According to HSE06, cubic PbTiO3 (space group Pm-3m) has a calculated smallest direct gap of 2.764 eV.
At the vdW-DF-C09 level, wurtzite GaP (space group P63mc) (+2.4% uniaxial strain along [11-20], other dimensions held) shows a calculated smallest direct gap of 1.023 eV. Measurements on GaP (P63mc) find a band gap of 2.19 eV (nanostructure, film, 10 K, photoluminescence excitation).
According to HSE06@PBE, Sn<sub>2</sub>BiNbO<sub>6</sub> (space group Pmm2, No. 25) has a calculated smallest direct gap of 2.718 eV.
According to HSEsol, ordered BaZr<sub>0.5</sub>Ti<sub>0.5</sub>O<sub>3</sub> (space group Fm-3m, No. 225) has a calculated smallest direct gap of 3.665 eV.
At the LDA level, Sr<sub>2</sub>SnTiO<sub>6</sub> (space group P4/mmm, No. 123) shows a calculated smallest direct gap of 2.341 eV.
At the HSE06 level, AlN (at 3 GPa) shows a calculated smallest direct gap of 5.533 eV. Experimentally, AlN (wurtzite, P63mc) at ambient pressure has a band gap of 6.0 eV (300 K).
At the GW (G0W0 from PBE) level, NaLaZr<sub>2</sub>O<sub>6</sub> (space group Fm-3m, No. 225) (remark: doubtful: the step to a band edge, which was taken from another method's bands, may not hold here) shows a calculated smallest direct gap of 3.974 eV.
At the LAK level, elpasolite Cs2NaLaCl6 (space group Fm-3m) shows a calculated smallest direct gap of 5.562 eV.